compound  space group  case  functional  remark  result  measured
In$_{3}$SbP$_{2}$  I$\bar{4}$m2  -  r²SCAN  -  frequency of the lowest Γ-point optical mode (negative values denote imaginary frequencies) 45.58 1/cm  -
WTa$_{2}$N$_{3}$  P$\bar{6}$m2  -  rSCAN  -  calculated E$_{gap}$ 0.00 eV  -
antifluorite K$_{2}$Se  Fm$\bar{3}$m  +3% biaxial strain in the (001) plane  r²SCAN  doubtful  direction-averaged hole mass m$_{h}$ (harmonic mean) 3.243 mₑ  -
MnO  I-4m2  -  LDA  -  density ρ 5.214 g/cc; average nearest-neighbor distance ⟨d$_{NN}$⟩ 1.947 Å; unit-cell parameter a 3.270 Å; lattice parameter c 4.226 Å; average Mn-site bond length (4 nearest neighbors) 1.947 Å  MnO (Fm-3m): density = 5.37 g/cm³ (296 K)
MoSe$_{2}$  -  atomically thin sheet, -0.5% biaxial strain in its plane  HSE06@PBE  -  valence band maximum below the vacuum level 5.39 eV  -
14H-SiC  P3m1  +1% biaxial strain in the (10-10) plane  r²SCAN  -  direction-averaged hole mass m$_{h}$ (harmonic mean) 0.645 mₑ; strain energy 3.588 meV per atom; direction-averaged in-plane stress σ$_{ip}$ (positive for tension) 5.575 GPa  SiC (6H, P63mc): hole mass = 1 m_e (p-type, Hall measurements)
cubic perovskite PbSnO$_{3}$  Pm$\bar{3}$m  -  GGA-PBEsol  -  bulk modulus 163 GPa  -
Pb4Bi2O9  P-3m1  -  GGA-PBE  -  cell volume per atom 16.9 Å^3/atom  -
Bi$_{2}$SeTe$_{2}$  R$\bar{3}$m  -  LDA  -  cell volume per atom 31.3 Å^3/atom  -
TiNbAlC  P-3m1  -  revPBE  -  density of states N(E) averaged over approximately E$_{F}$ ± 0.4 eV 0.344 states/eV per atom  -
wurtzite CdS  -  -  rVV10  -  calculated E$_{gap}$ 0.83 eV  band gap = 2.42 eV
PtNiGeSi  Pmc2$_{1}$  +0.5% biaxial strain in the (001) plane  GGA-PBEsol  -  density of states N(E) averaged over approximately E$_{F}$ ± 0.2 eV 0.262 states/eV per atom; strain energy 0.550 meV per atom; direction-averaged in-plane stress σ$_{ip}$ (positive for tension) 1.188 GPa  -